Computed values

When Hg2TeSe (P3m1, trigonal) (2 + 2 superlattice) is calculated with WC, the mean atomic volume is 32.2 A^3/atom. When CaF2-type nickel disilicide is calculated with PET-MAD-S 1.6 (machine-learned potential), the mean atomic volume is 12.9 A^3/atom. Experimentally, it has a volume of 13.17 Å³/atom (diffraction). When PdNiGe2 (Pmn21, orthorhombic) is calculated with GGA-PBE, the mean atomic volume is 15.2 A^3/atom. We ran PET-MAD-S 1.6+D3(BJ) (machine-learned potential) on BaSrCa2N2Cl2 (R3m) (1 + 1 superlattice) and found that its mean atomic volume is 21.6 A^3/atom. We ran GGA-PBEsol on CsKAl2F8 (P-4m2, tetragonal) (2 + 2 superlattice) and found that its mean atomic volume is 17.5 A^3/atom. When In2AlGaAs2P2 (Pmm2, orthorhombic) (1 + 1 superlattice) is calculated with SevenNet-0 (machine-learned potential), the mean atomic volume is 24.8 A^3/atom. We ran DFT-LDA on CuAu-ordered Ga2SbAs (1 + 1 superlattice) and found that its mean atomic volume is 25.0 A^3/atom. When SnGe3Te2Se2 (R3m, rhombohedral) (2 + 2 superlattice) is calculated with r²SCAN, the mean atomic volume is 26.8 A^3/atom. When calcite-type scandium borate (R-3c, rhombohedral) is calculated with MACE-MPA-0 (machine-learned potential), the mean atomic volume is 10.3 A^3/atom. Experiment gives ScBO3 (R-3c) a volume of 9.93 Å³/atom (diffraction). When In2AlGaP4 (P-4m2, tetragonal) (2 + 2 superlattice) is calculated with PET-OMAD-S (machine-learned potential), the mean atomic volume is 22.7 A^3/atom. When Pd (palladium) (Fm-3m, cubic) is calculated with MEAM (force field), the mean atomic volume is 14.7 A^3/atom. Experimentally, it has a volume of 14.71 Å³/atom (diffraction). When NbWMo2C2Si2 (P3m1) (2 + 2 superlattice) is calculated with PET-OMat-S (machine-learned potential), the mean atomic volume is 12.9 A^3/atom. We ran GGA-PBEsol on SrH2 (strontium hydride) (Fm-3m, cubic) and found that its mean atomic volume is 16.2 A^3/atom. In experiments on SrH2 (Pnma), the volume is 14.93 Å³/atom (293 K, diffraction). We ran optB88-vdW on NiAs-type nickel bismuthide and found that its mean atomic volume is 19.9 A^3/atom. We ran GGA-PBE on Zn2STe (P-4m2, tetragonal) and found that its mean atomic volume is 24.6 A^3/atom. We ran PET-MAD-S 1.6 (machine-learned potential) on chalcopyrite zinc tin arsenide (I-42d, tetragonal) and found that its mean atomic volume is 25.3 A^3/atom. Experimentally, it has a volume of 25.04 Å³/atom (diffraction). When Nb3AsP2 (Imm2, orthorhombic) is calculated with SevenNet-0 (machine-learned potential), the mean atomic volume is 16.9 A^3/atom. We ran GGA-PBE on Ti2PdPtGeSi (Pmm2, orthorhombic) (1 + 1 superlattice) and found that its mean atomic volume is 17.4 A^3/atom. We ran PBE+D3(BJ) on MoVS2TeSe (P3m1, trigonal) (2 + 2 superlattice) and found that its mean atomic volume is 19.0 A^3/atom. We ran PET-OMAD-S (machine-learned potential) on CdHgAs4 (F222, orthorhombic) (1 + 1 superlattice) and found that its mean atomic volume is 25.1 A^3/atom. We ran GGA-PBEsol on Mo (Im-3m) and found that its mean atomic volume is 15.3 A^3/atom. As measured, it has a volume of 15.59 Å³/atom (diffraction). We ran GGA-PBEsol on Li2TaNbO6 (R3) (1 + 1 superlattice) and found that its mean atomic volume is 10.5 A^3/atom. When Ni2Pd2SiGe3 (Pm, monoclinic) (1 + 1 superlattice) is calculated with r²SCAN, the mean atomic volume is 14.4 A^3/atom. When NiRuSi4 (P4/nmm) (2 + 2 superlattice) is calculated with PET-OMat-S (machine-learned potential), the mean atomic volume is 14.3 A^3/atom. When hexagonal close-packed iridium is calculated with GGA-PBE, the mean atomic volume is 14.5 A^3/atom. Experimentally, Ir (Fm-3m) has a volume of 14.15 Å³/atom (diffraction). We ran PET-MAD-S 1.6 (machine-learned potential) on LiNbNCl (P-6m2, hexagonal) and found that its mean atomic volume is 13.3 A^3/atom. We ran GGA-PBEsol on Ti2Cr2CN3 (Cmmm) (1 + 1 superlattice) and found that its mean atomic volume is 8.9 A^3/atom. When MgCdZn2O4 (P4/mmm) (2 + 2 superlattice) is calculated with PW91, the mean atomic volume is 11.0 A^3/atom. When In2AlGaSb4 (Pm, monoclinic) (2 + 2 superlattice) is calculated with r²SCAN, the mean atomic volume is 32.2 A^3/atom. When MnCrNi2As2 (Pm) (2 + 2 superlattice) is calculated with PET-OMat-S (machine-learned potential), the mean atomic volume is 13.4 A^3/atom. When Zn2SSe (Pmc21, orthorhombic) is calculated with GGA-PBE, the mean atomic volume is 21.8 A^3/atom. We ran SevenNet-l3i5 (machine-learned potential) on CuCoNiGe2 (Pm, monoclinic) (4 + 4 superlattice) and found that its mean atomic volume is 13.0 A^3/atom.